Relaxed structures from a DFT study of Gd on Nb's site in LiNbO3 (R3c)

They can include metastable forms and reference structures, such as a clean host or a free molecule. Learned potentials proposed many of the starting structures, and made any amorphous part.

A periodic cell (GdLi16Nb15O48), relaxed in r2SCAN with forces of up to 0.36 eV/Å left:
80
Lattice="-5.1376 -8.8986 0 -10.2753 0 0 -5.1376 -2.9662 -9.2559" pbc="T T T"
Li -7.834 -7.478 -9.209
Li -12.861 -7.409 -9.213
Li -10.206 -2.997 -9.21
Nb -15.558 -6.091 -8.78
Nb -17.764 -10.433 -8.706
Nb -12.847 -10.357 -8.498
Nb -10.294 -5.899 -8.524
O -19.527 -11.31 -7.936
O -14.368 -3.934 -7.853
O -17.377 -8.903 -7.669
O -12.196 -8.761 -7.661
O -9.306 -7.296 -7.673
O -14.433 -7.126 -7.657
O -6.829 -6.105 -7.67
O -9.556 -4.382 -7.665
O -11.739 -2.862 -7.686
O -6.825 -2.859 -7.677
O -14.53 -10.513 -7.636
O -11.959 -6.042 -7.642
Li -7.716 -4.467 -6.955
Li -15.424 -8.875 -6.897
Li -10.432 -8.681 -6.786
Li -12.74 -4.341 -6.83
Nb -7.754 -7.401 -6.217
Nb -12.87 -7.322 -6.208
Nb -10.237 -2.969 -6.199
Gd -5.195 -3.029 -6.042
O -11.083 -10.035 -5.377
O -8.719 -8.818 -5.401
O -13.873 -8.706 -5.362
O -16.347 -7.633 -5.356
O -16.072 -10.325 -5.333
O -11.199 -7.472 -5.332
O -8.515 -5.947 -5.308
O -13.581 -5.805 -5.335
O -6.275 -4.701 -5.288
O -11.185 -4.335 -5.315
O -8.541 -3.143 -5.35
O -13.465 -3.113 -5.225
Li -12.894 -10.307 -4.657
Li -10.329 -5.907 -4.656
Li -17.924 -10.339 -4.627
Li -15.401 -6.039 -4.572
Nb -10.323 -8.973 -3.978
Nb -7.623 -4.494 -3.954
Nb -15.424 -8.891 -3.925
Nb -12.863 -4.35 -3.894
O -9.535 -7.363 -3.056
O -6.957 -2.915 -3.091
O -9.257 -1.361 -3.088
O -11.946 -9.057 -3.036
O -6.823 -9.096 -3.038
O -14.773 -7.335 -3.038
O -11.85 -5.826 -3.028
O -9.404 -4.612 -3.026
O -4.254 -4.616 -2.982
O -4.154 -1.39 -3.042
O -6.784 -5.839 -2.902
O -12.091 -2.928 -2.898
Li -10.218 -2.932 -2.45
Li -12.871 -7.425 -2.404
Li -7.678 -7.47 -2.241
Li -5.132 -2.982 -2.215
Nb -10.172 -5.995 -1.828
Nb -5.176 -5.921 -1.571
Nb -7.682 -1.508 -1.649
Nb -2.607 -1.474 -1.599
O -13.452 -8.81 -0.921
O -8.739 -2.843 -0.769
O -8.397 -8.823 -0.734
O -11.212 -7.343 -0.75
O -6.144 -7.296 -0.691
O -8.64 -6.097 -0.709
O -11.032 -4.457 -0.674
O -5.84 -4.375 -0.693
O -3.575 -2.846 -0.711
O -6.017 -1.673 -0.731
O -11.178 -1.621 -0.693
O -13.808 -6.172 -0.618
Li -15.422 -8.904 -0.182

A periodic cell (GdLi16Nb15O48, charge +2), relaxed in r2SCAN with forces of up to 0.34 eV/Å left:
80
Lattice="-5.1376 -8.8986 0 -10.2753 0 0 -5.1376 -2.9662 -9.2559" pbc="T T T"
Li -12.78 -7.457 -9.214
Li -10.209 -3.061 -9.246
Nb -17.71 -10.321 -8.701
Nb -15.336 -5.955 -8.623
Nb -12.856 -10.392 -8.488
Nb -10.249 -5.979 -8.543
O -14.641 -4.429 -7.796
O -17.213 -8.785 -7.73
O -11.951 -6.186 -7.693
O -6.83 -6.038 -7.705
O -6.727 -2.869 -7.675
O -14.539 -10.591 -7.63
O -12.232 -8.827 -7.609
O -14.462 -7.298 -7.623
O -9.271 -7.323 -7.648
O -9.642 -4.413 -7.643
O -11.909 -2.855 -7.629
O -9.253 -10.244 -7.452
Li -12.752 -4.548 -7.183
Li -15.375 -8.917 -6.877
Li -10.45 -8.742 -6.862
Li -7.768 -4.379 -6.934
Nb -7.565 -7.237 -6.387
O -8.499 -10.233 -6.173
Nb -12.88 -7.359 -6.208
Gd -5.165 -3.065 -6.156
Nb -10.311 -2.987 -6.209
O -8.661 -8.965 -5.501
O -13.59 -5.705 -5.411
O -16.063 -10.325 -5.309
O -11.096 -10.139 -5.273
O -13.845 -8.724 -5.311
O -16.325 -7.635 -5.336
O -11.213 -7.528 -5.322
O -8.487 -6.049 -5.302
O -6.329 -4.62 -5.299
O -11.422 -4.289 -5.339
O -8.656 -3.227 -5.332
Li -10.24 -5.992 -4.625
Li -7.787 -1.516 -4.624
Li -5.164 -5.981 -4.544
Li -12.632 -1.422 -4.344
Nb -10.431 -8.984 -3.886
Nb -15.391 -8.9 -3.892
Nb -7.639 -4.497 -3.912
Nb -12.786 -4.634 -3.815
O -9.598 -7.393 -3.08
O -9.466 -4.682 -3.09
O -4.278 -4.597 -3.123
O -12.237 -2.943 -3.131
O -4.148 -1.403 -3.082
O -6.806 -9.103 -3.02
O -14.735 -7.328 -3.041
O -7.04 -2.935 -3.029
O -9.277 -1.363 -3.008
O -12.012 -9.053 -2.899
O -11.913 -5.969 -2.929
O -6.759 -5.87 -2.916
Li -10.316 -2.983 -2.384
Li -12.938 -7.473 -2.261
Li -7.74 -7.501 -2.338
Li -5.153 -3.015 -2.267
Nb -10.115 -5.92 -1.687
Nb -5.172 -5.983 -1.573
Nb -7.725 -1.5 -1.553
Nb -2.61 -1.51 -1.596
O -11.178 -1.752 -0.803
O -8.375 -8.872 -0.707
O -11.159 -7.37 -0.712
O -13.715 -6.172 -0.731
O -8.528 -6.15 -0.715
O -10.938 -4.478 -0.745
O -5.796 -4.413 -0.722
O -8.687 -2.946 -0.747
O -3.574 -2.889 -0.722
O -6.045 -1.696 -0.704
O -13.549 -8.874 -0.629
O -6.064 -7.325 -0.617
Li -12.823 -4.483 -0.09
Li -10.328 -0.124 -0.072

A periodic cell (GdLi16Nb15O48, charge +2), relaxed in r2SCAN with forces of up to 0.42 eV/Å left:
80
Lattice="-5.1376 -8.8986 0 -10.2753 0 0 -5.1376 -2.9662 -9.2559" pbc="T T T"
Li -12.828 -7.428 -9.156
Nb -17.924 -10.326 -8.676
Nb -15.365 -5.962 -8.57
Nb -12.775 -10.375 -8.538
Nb -10.288 -5.934 -8.511
O -9.348 -10.594 -7.955
O -14.578 -4.466 -7.774
O -11.775 -2.815 -7.83
O -14.543 -10.443 -7.65
O -17.308 -8.812 -7.703
O -12.169 -8.863 -7.574
O -14.45 -7.291 -7.602
O -9.316 -7.346 -7.639
O -11.962 -6.175 -7.625
O -6.84 -6.074 -7.63
O -6.793 -2.824 -7.57
O -9.666 -4.432 -7.543
Li -10.254 -8.964 -7.415
Li -12.717 -4.449 -7.271
Li -15.448 -8.808 -6.894
Li -7.726 -4.397 -6.866
Nb -7.684 -7.292 -6.368
Nb -10.235 -2.748 -6.404
Gd -4.977 -3.05 -6.271
Nb -12.853 -7.387 -6.132
O -9.904 -9.698 -5.631
O -11.777 -4.004 -5.524
O -13.068 -3.244 -5.458
O -16.111 -10.282 -5.336
O -8.624 -8.995 -5.306
O -13.863 -8.782 -5.3
O -16.423 -7.652 -5.314
O -8.504 -5.969 -5.321
O -13.612 -5.88 -5.254
O -6.305 -4.482 -5.308
O -8.751 -3.191 -5.324
O -11.23 -7.535 -5.189
Li -5.234 -5.983 -4.6
Li -8.013 -1.537 -4.456
Li -10.21 -6.03 -4.443
Li -12.701 -1.532 -4.432
Nb -7.665 -4.495 -3.953
Nb -15.455 -8.887 -3.882
Nb -10.279 -8.837 -3.787
Nb -12.914 -4.542 -3.752
O -11.986 -9.163 -3.096
O -11.838 -5.876 -3.056
O -9.46 -4.677 -3.074
O -7.057 -2.89 -3.099
O -6.852 -9.128 -2.991
O -14.777 -7.336 -3.041
O -9.5 -7.35 -2.993
O -6.775 -5.848 -2.959
O -4.38 -4.555 -3.044
O -9.342 -1.383 -3.021
O -4.202 -1.406 -3.003
O -12.209 -2.981 -2.935
Li -10.309 -2.999 -2.377
Li -12.853 -7.474 -2.327
Li -7.692 -7.442 -2.267
Li -5.191 -2.941 -2.222
Nb -10.2 -5.857 -1.585
Nb -5.184 -5.923 -1.602
Nb -7.739 -1.55 -1.614
Nb -2.593 -1.484 -1.528
O -11.259 -7.291 -0.851
O -13.487 -8.855 -0.843
O -13.729 -6.057 -0.824
O -8.439 -8.85 -0.661
O -6.141 -7.314 -0.678
O -8.577 -6.081 -0.67
O -10.995 -4.386 -0.695
O -5.847 -4.429 -0.66
O -8.722 -2.934 -0.744
O -3.599 -2.856 -0.655
O -6.07 -1.726 -0.698
O -11.199 -1.648 -0.671
Li -15.316 -8.893 -0.079
Li -10.356 -8.888 -0.128
Li -12.863 -4.448 -0.06

A periodic cell (GdLi38Nb37O114, charge +2), relaxed in r2SCAN:
190
Lattice="7.7065 10.3818 4.6279 12.8441 -1.4831 -4.6279 -5.1376 11.8649 -4.6279" pbc="T T T"
O 5.942 10.386 -7.82
O 8.561 11.807 -7.824
O 8.49 8.907 -7.709
Li 10.364 8.825 -7.048
Li 5.08 8.829 -6.913
Gd 7.593 10.373 -6.418
Nb 10.273 14.876 -6.289
Nb 10.255 5.977 -6.242
Nb 2.588 10.388 -6.21
O 9.112 13.428 -5.465
O 12.166 3.029 -5.371
O 9.274 4.606 -5.361
O 9.592 7.56 -5.376
O 4.265 10.236 -5.353
O 12.174 11.951 -5.361
O 6.801 14.766 -5.366
O 11.845 17.922 -5.354
O 6.808 5.751 -5.327
O 11.927 5.806 -5.346
O 4.367 7.424 -5.347
O 6.587 8.825 -5.301
O 1.569 9.033 -5.344
O 11.761 9.078 -5.337
O -0.893 10.224 -5.342
O 1.89 11.925 -5.335
O 4.148 13.473 -5.336
O 11.881 14.621 -5.33
O 9.568 16.353 -5.339
O 9.371 10.525 -4.943
Li 10.293 3.044 -4.721
Li 10.407 12.163 -4.677
Li 2.556 7.439 -4.584
Li 7.723 7.418 -4.599
Li 12.884 7.438 -4.637
Li -0.002 11.862 -4.626
Li 12.831 16.309 -4.615
Li 7.715 16.507 -4.639
Li 4.875 11.854 -4.441
O 8.257 10.978 -4.098
Nb 7.675 4.478 -3.955
Nb 12.857 4.514 -3.967
Nb 7.691 13.727 -4.045
Nb 10.226 0.007 -3.948
Nb 5.217 8.832 -3.938
Nb 0.018 8.917 -3.909
Nb 12.892 13.344 -3.905
Nb -2.563 13.363 -3.946
Nb 2.524 13.378 -3.909
Nb 10.297 17.795 -3.901
Nb 15.403 17.794 -3.932
Nb 10.351 8.823 -3.827
O 8.716 12.023 -3.226
O 6.12 13.065 -3.218
O 8.556 -0.167 -3.057
O 3.575 3.077 -3.052
O 8.708 3.051 -3.071
O 13.883 3.147 -3.115
O 11.182 4.221 -3.076
O 0.977 7.541 -3.053
O -1.676 8.707 -3.054
O 3.433 8.669 -3.072
O 16.1 10.447 -3.055
O 11.158 13.114 -3.067
O 16.313 13.157 -3.065
O 6.171 16.413 -3.056
O 5.84 1.526 -3.013
O 6.034 4.256 -3.045
O 3.248 5.944 -3.018
O 8.405 5.943 -3.011
O 13.552 6.003 -3.028
O 11.299 7.449 -3.008
O 6.117 7.481 -2.955
O 8.639 8.627 -3.016
O 13.737 8.708 -3.043
O 5.795 10.419 -3.045
O 0.666 10.463 -3.016
O -1.637 11.992 -2.998
O 3.548 12.02 -3.032
O 13.834 11.97 -3.024
O 0.854 13.183 -3.034
O -1.892 14.886 -3.029
O 3.246 14.9 -3.037
O 13.536 14.883 -3.033
O 8.5 14.954 -2.987
O 0.976 16.423 -3.01
O 11.284 16.413 -3.048
O 16.404 16.433 -3.048
O 3.466 17.608 -3.031
O 8.605 17.627 -3.034
O 13.736 17.605 -3.032
O 10.954 19.325 -3.014
O 11.023 1.402 -2.891
O 11.017 10.352 -2.903
Li 12.92 1.613 -2.714
Li 7.669 1.46 -2.299
Li 0.024 5.941 -2.319
Li 5.12 5.905 -2.27
Li 10.311 5.884 -2.263
Li 15.432 5.957 -2.308
Li 12.915 10.346 -2.272
Li 2.586 10.365 -2.341
Li -0.023 14.84 -2.281
Li 5.128 14.838 -2.283
Li 10.358 14.798 -2.257
Li 15.432 14.823 -2.325
Li 7.725 19.302 -2.293
Li 7.648 10.223 -2.203
Nb 10.153 2.972 -1.695
Nb 0.004 2.98 -1.631
Nb 5.121 2.965 -1.603
Nb 7.716 7.372 -1.574
Nb 12.883 7.421 -1.576
Nb 17.975 7.429 -1.606
Nb 2.61 7.463 -1.637
Nb 5.159 11.848 -1.615
Nb 10.395 11.832 -1.565
Nb -0.005 11.887 -1.6
Nb 15.425 11.858 -1.607
Nb 2.576 16.321 -1.593
Nb 12.825 16.323 -1.597
Nb 7.705 16.387 -1.553
Nb 5.143 20.756 -1.601
O 1.891 0.065 -0.761
O 1.693 2.815 -0.782
O 1.544 6.099 -0.776
O 17.253 8.981 -0.801
O 9.281 10.508 -0.769
O 19.535 10.528 -0.755
O 6.842 11.681 -0.765
O 4.503 13.428 -0.791
O 9.591 13.381 -0.797
O 6.727 14.969 -0.754
O 4.137 19.39 -0.753
O 4.15 1.592 -0.732
O 6.815 2.789 -0.727
O 4.452 4.502 -0.718
O 9.605 4.492 -0.73
O 6.729 6.012 -0.679
O 11.848 6.077 -0.719
O 4.244 7.224 -0.706
O 9.397 7.211 -0.696
O 14.548 7.229 -0.707
O 7.04 8.937 -0.739
O 1.895 8.988 -0.741
O 12.188 8.96 -0.715
O 4.162 10.521 -0.725
O 14.427 10.502 -0.726
O 1.652 11.699 -0.711
O 12.002 11.726 -0.661
O 17.102 11.726 -0.718
O 14.74 13.404 -0.741
O 11.848 14.927 -0.749
O 1.574 14.953 -0.706
O 4.252 16.146 -0.727
O 9.381 16.159 -0.703
O 1.875 17.852 -0.725
O 6.99 17.898 -0.714
O 1.674 20.584 -0.738
Li 2.53 4.496 -0.066
Li 7.713 4.437 0.043
Li 5.153 8.892 0.015
Li 10.288 8.9 0.016
Li 15.416 8.897 0.018
Li 2.616 13.344 -0.002
Li 7.72 13.351 -0.03
Li 12.871 13.365 0.043
Li 5.121 17.817 0.03
Nb 5.159 5.927 0.721
Nb 10.286 5.934 0.734
Nb 2.574 10.379 0.707
Nb 7.727 10.381 0.703
Nb 5.155 14.843 0.707
Nb 10.278 14.823 0.698
Nb 12.878 10.359 0.751
O 8.587 14.639 1.539
O 3.463 5.755 1.625
O 5.821 7.465 1.591
O 10.981 7.46 1.6
O 3.566 9.013 1.567
O 8.721 9.015 1.565
O 13.851 8.993 1.603
O 6.046 10.189 1.569
O 11.181 10.193 1.576
O 8.403 11.912 1.574
O 6.135 13.46 1.551
O 5.821 16.373 1.608
Li 7.718 7.423 2.318
Li 5.158 11.857 2.293
Li 10.275 11.852 2.31
Li 7.718 10.432 4.452

A periodic cell (GdLi38Nb37O114, charge +2), relaxed in r2SCAN:
190
Lattice="7.7065 10.3818 4.6279 12.8441 -1.4831 -4.6279 -5.1376 11.8649 -4.6279" pbc="T T T"
O 8.483 8.959 -7.761
O 6.116 10.503 -7.699
O 8.766 12.02 -7.458
Li 10.375 8.818 -7.223
Li 5.132 8.885 -6.914
Li 7.574 13.543 -6.902
Nb 10.441 15.02 -6.427
Nb 10.285 5.976 -6.275
Gd 7.66 10.325 -6.161
Nb 2.585 10.385 -6.239
O 9.486 12.036 -6.183
O 9.328 13.314 -5.539
O 12.179 3.033 -5.358
O 9.291 4.612 -5.358
O 6.803 5.749 -5.355
O 9.566 7.622 -5.428
O 1.572 9.026 -5.365
O 11.717 9.086 -5.375
O -0.904 10.208 -5.358
O 1.91 11.936 -5.364
O 12.19 11.931 -5.36
O 6.84 14.73 -5.363
O 11.957 14.654 -5.376
O 9.615 16.33 -5.362
O 11.856 17.906 -5.376
O 11.916 5.816 -5.333
O 4.343 7.401 -5.315
O 6.527 8.778 -5.299
O 4.23 10.207 -5.34
O 6.875 12.152 -5.306
O 4.142 13.5 -5.338
Li 0.092 11.785 -4.658
Li 10.303 2.974 -4.618
Li 2.542 7.403 -4.604
Li 7.669 7.381 -4.619
Li 12.922 7.396 -4.63
Li 5.07 11.869 -4.608
Li 7.747 16.297 -4.599
Li 12.869 16.331 -4.589
Li 10.501 11.947 -4.378
Nb -2.286 13.423 -4.122
Nb 7.767 4.47 -3.966
Nb 0.032 8.845 -3.968
Nb 10.278 0.011 -3.913
Nb 12.864 4.472 -3.932
Nb 10.377 8.719 -3.867
Nb 5.174 8.883 -3.912
Nb 7.55 13.291 -3.908
Nb 2.578 13.355 -3.917
Nb 12.897 13.37 -3.911
Nb 10.306 17.787 -3.897
Nb 15.409 17.811 -3.91
O 8.584 8.769 -3.151
O 10.895 10.408 -3.151
O 5.841 1.551 -3.089
O 3.574 3.072 -3.058
O 6.044 4.311 -3.064
O 11.185 4.269 -3.052
O 8.411 6.024 -3.078
O 0.981 7.503 -3.051
O -1.68 8.662 -3.103
O 3.41 8.682 -3.058
O 13.693 8.7 -3.058
O -1.621 12.002 -3.051
O 8.71 11.958 -3.143
O 0.875 13.156 -3.056
O 11.19 13.157 -3.059
O 8.38 14.899 -3.108
O -1.781 14.962 -3.135
O 11.29 16.405 -3.062
O 8.624 17.618 -3.06
O 8.599 -0.182 -3.045
O 10.937 1.576 -3.05
O 8.699 3.113 -3.036
O 13.867 3.119 -3.046
O 3.246 5.953 -3.024
O 13.546 6.005 -3.029
O 11.261 7.404 -2.972
O 6.099 7.519 -2.951
O 0.633 10.416 -3.043
O 16.083 10.438 -3.044
O 5.806 10.455 -3.031
O 3.548 11.995 -3.026
O 13.85 11.985 -3.04
O 16.307 13.181 -3.028
O 3.242 14.897 -3.04
O 13.553 14.896 -3.044
O 0.992 16.445 -3.042
O 6.108 16.441 -3.027
O 16.393 16.443 -3.031
O 3.462 17.621 -3.045
O 13.73 17.627 -3.039
O 10.982 19.328 -3.029
O 5.976 13.232 -2.927
Li 10.274 14.804 -2.357
Li 7.726 1.473 -2.318
Li 0.028 5.909 -2.315
Li 5.114 5.96 -2.34
Li 15.433 6.015 -2.322
Li 2.55 10.354 -2.33
Li 7.701 10.4 -2.292
Li 12.826 10.386 -2.323
Li 0.061 14.831 -2.279
Li 15.41 14.845 -2.308
Li 7.703 19.259 -2.314
Li 10.264 5.856 -2.235
Li 5.108 14.868 -2.243
Nb 5.239 3.07 -1.723
Nb 7.743 7.467 -1.652
Nb -0.001 2.97 -1.604
Nb 10.286 2.988 -1.594
Nb 17.974 7.426 -1.603
Nb 2.598 7.452 -1.629
Nb 0 11.885 -1.634
Nb 5.108 11.853 -1.563
Nb 10.25 11.854 -1.62
Nb 15.421 11.859 -1.595
Nb 2.588 16.337 -1.596
Nb 7.733 16.251 -1.648
Nb 12.817 16.33 -1.577
Nb 5.131 20.783 -1.596
Nb 12.906 7.392 -1.548
O 4.252 1.576 -0.79
O 4.482 4.516 -0.758
O 9.398 7.26 -0.75
O 9.268 10.487 -0.752
O 11.937 11.645 -0.783
O 7.061 17.836 -0.772
O 4.148 19.404 -0.759
O 1.883 0.092 -0.684
O 1.702 2.781 -0.733
O 6.827 2.802 -0.741
O 9.6 4.544 -0.748
O 11.892 6.048 -0.686
O 1.553 6.085 -0.747
O 6.78 6.054 -0.726
O 4.26 7.238 -0.734
O 14.58 7.238 -0.716
O 12.166 8.939 -0.737
O 1.881 8.963 -0.727
O 7.038 8.966 -0.745
O 17.306 8.967 -0.733
O 4.118 10.486 -0.712
O 14.426 10.495 -0.732
O 19.601 10.499 -0.691
O 1.64 11.67 -0.724
O 6.804 11.686 -0.725
O 17.109 11.684 -0.742
O 4.433 13.392 -0.674
O 9.569 13.371 -0.748
O 14.746 13.409 -0.724
O 11.853 14.91 -0.746
O 1.582 14.959 -0.736
O 6.711 14.956 -0.707
O 4.254 16.136 -0.715
O 9.395 16.102 -0.743
O 1.889 17.861 -0.73
O 1.672 20.572 -0.746
Li 2.576 4.5 -0.139
Li 12.844 13.318 -0.084
Li 7.768 4.439 0.025
Li 5.132 8.914 0.008
Li 10.282 8.904 0.027
Li 15.434 8.915 0.03
Li 2.563 13.346 0.025
Li 7.702 13.349 0.025
Li 5.176 17.806 -0.041
Nb 5.286 5.966 0.623
Nb 10.291 5.945 0.721
Nb 2.549 10.381 0.72
Nb 7.699 10.387 0.711
Nb 12.846 10.374 0.703
Nb 5.139 14.83 0.732
Nb 10.287 14.826 0.691
O 3.498 5.843 1.541
O 5.848 7.487 1.567
O 10.954 7.493 1.586
O 3.561 9.031 1.587
O 8.698 9.037 1.589
O 13.834 9.015 1.577
O 6.023 10.206 1.582
O 11.166 10.217 1.578
O 8.389 11.924 1.581
O 6.134 13.467 1.612
O 8.61 14.628 1.577
O 5.811 16.374 1.632
Li 10.262 11.88 2.194
Li 7.732 7.431 2.344
Li 5.123 11.864 2.319
Li 7.686 10.307 4.54

A periodic cell (GdLi16Nb15O48, charge +1, atomic moments summing to 0.9 μB), relaxed in r2SCAN with forces of up to 0.44 eV/Å left:
80
Lattice="-5.1376 -8.8986 0 -10.2753 0 0 -5.1376 -2.9662 -9.2559" pbc="T T T"
Li -12.823 -7.443 -9.182
Nb -17.913 -10.365 -8.647
Nb -15.348 -5.944 -8.564
Nb -12.873 -10.381 -8.531
Nb -10.298 -5.918 -8.524
O -9.354 -10.593 -7.957
O -14.573 -10.526 -7.653
O -17.314 -8.832 -7.692
O -9.316 -7.334 -7.65
O -14.601 -4.462 -7.729
O -11.819 -2.863 -7.747
O -12.18 -8.865 -7.592
O -14.459 -7.306 -7.618
O -11.96 -6.159 -7.626
O -6.838 -6.08 -7.646
O -9.609 -4.414 -7.627
O -6.806 -2.839 -7.65
Li -10.264 -8.954 -7.496
Li -12.764 -4.468 -6.972
Li -15.443 -8.876 -6.912
Li -7.724 -4.387 -6.901
Nb -7.685 -7.279 -6.378
Gd -5.056 -2.986 -6.265
Nb -10.301 -2.885 -6.283
Nb -12.85 -7.412 -6.153
O -9.929 -9.634 -5.659
O -11.359 -4.298 -5.377
O -13.294 -3.204 -5.378
O -16.109 -10.31 -5.325
O -8.632 -8.975 -5.315
O -13.872 -8.794 -5.311
O -16.425 -7.652 -5.321
O -8.515 -5.966 -5.327
O -13.6 -5.892 -5.298
O -6.305 -4.505 -5.327
O -8.682 -3.163 -5.349
O -11.247 -7.523 -5.181
Li -5.202 -5.967 -4.614
Li -10.305 -5.894 -4.535
Li -12.737 -1.563 -4.473
Li -8.021 -1.524 -4.456
Nb -7.656 -4.492 -3.96
Nb -15.46 -8.881 -3.89
Nb -10.276 -8.808 -3.789
Nb -12.878 -4.493 -3.827
O -11.988 -9.149 -3.096
O -9.434 -4.655 -3.06
O -4.33 -4.569 -3.066
O -7.039 -2.886 -3.102
O -6.851 -9.109 -3.003
O -14.768 -7.339 -3.046
O -9.49 -7.338 -2.991
O -11.835 -5.85 -3.046
O -6.764 -5.841 -2.972
O -9.337 -1.376 -3.022
O -4.209 -1.393 -3.018
O -12.188 -2.949 -2.935
Li -10.3 -2.993 -2.357
Li -12.85 -7.434 -2.319
Li -7.687 -7.428 -2.239
Li -5.168 -2.957 -2.244
Nb -10.234 -5.853 -1.611
Nb -5.168 -5.928 -1.604
Nb -7.726 -1.534 -1.616
Nb -2.585 -1.493 -1.544
O -13.493 -8.856 -0.833
O -11.26 -7.301 -0.821
O -13.731 -6.074 -0.801
O -8.429 -8.837 -0.705
O -6.148 -7.276 -0.688
O -8.602 -6.082 -0.68
O -10.992 -4.378 -0.704
O -5.837 -4.408 -0.685
O -8.713 -2.918 -0.738
O -3.589 -2.86 -0.681
O -6.056 -1.704 -0.711
O -11.192 -1.642 -0.673
Li -15.362 -8.867 -0.053
Li -12.861 -4.458 -0.079
Li -10.315 -8.888 -0.035

A periodic cell (GdLi16Nb15O48, charge +1, atomic moments summing to 0.9 μB), relaxed in r2SCAN with forces of up to 0.51 eV/Å left:
80
Lattice="-5.1376 -8.8986 0 -10.2753 0 0 -5.1376 -2.9662 -9.2559" pbc="T T T"
Li -12.785 -7.466 -9.231
Li -10.33 -2.973 -9.235
Nb -15.322 -5.956 -8.62
Nb -12.858 -10.404 -8.506
Nb -17.964 -10.313 -8.504
Nb -10.233 -5.982 -8.543
O -9.515 -10.444 -7.891
O -14.595 -4.455 -7.784
O -17.242 -8.749 -7.728
O -11.943 -6.197 -7.697
O -6.817 -6.02 -7.695
O -6.783 -2.893 -7.672
O -14.557 -10.59 -7.645
O -12.231 -8.845 -7.615
O -14.459 -7.305 -7.624
O -9.279 -7.34 -7.633
O -9.638 -4.431 -7.614
O -11.915 -2.852 -7.648
Li -12.722 -4.559 -7.165
Li -10.396 -8.886 -6.961
Li -15.382 -8.917 -6.904
Li -7.746 -4.379 -6.884
Nb -7.553 -7.222 -6.386
Nb -12.846 -7.374 -6.206
Nb -10.304 -2.967 -6.228
Gd -5.122 -3.015 -6.213
O -8.346 -10.234 -6.02
O -8.618 -8.969 -5.486
O -13.582 -5.738 -5.41
O -11.472 -4.241 -5.364
O -16.034 -10.309 -5.312
O -11.065 -10.114 -5.314
O -13.831 -8.732 -5.31
O -16.319 -7.618 -5.328
O -11.188 -7.517 -5.314
O -8.487 -6.036 -5.307
O -6.333 -4.546 -5.31
O -8.677 -3.211 -5.316
Li -5.182 -5.936 -4.569
Li -7.755 -1.511 -4.624
Li -10.211 -6.002 -4.537
Li -12.58 -1.498 -4.306
Nb -10.406 -8.989 -3.894
Nb -15.369 -8.895 -3.884
Nb -7.661 -4.487 -3.902
Nb -12.782 -4.634 -3.824
O -9.452 -4.717 -3.08
O -4.279 -4.593 -3.139
O -12.218 -2.967 -3.085
O -4.135 -1.413 -3.084
O -6.797 -9.109 -3.017
O -9.604 -7.41 -3.049
O -14.712 -7.337 -3.03
O -11.9 -5.975 -2.971
O -6.743 -5.866 -2.956
O -7.031 -2.927 -3.026
O -9.28 -1.376 -3.009
O -11.995 -9.073 -2.928
Li -10.283 -3.046 -2.359
Li -7.73 -7.466 -2.334
Li -5.144 -3.008 -2.28
Li -12.87 -7.475 -2.128
Nb -10.196 -5.993 -1.608
Nb -5.162 -5.973 -1.588
Nb -7.709 -1.504 -1.56
Nb -2.594 -1.492 -1.575
O -13.718 -6.114 -0.769
O -10.931 -4.434 -0.761
O -11.173 -1.701 -0.765
O -13.517 -8.871 -0.687
O -8.424 -8.873 -0.709
O -11.285 -7.298 -0.679
O -6.125 -7.319 -0.682
O -8.559 -6.147 -0.702
O -5.798 -4.406 -0.728
O -8.681 -2.945 -0.748
O -3.558 -2.889 -0.711
O -6.036 -1.692 -0.691
Li -12.793 -4.498 -0.114
Li -10.265 -0.028 -0.021
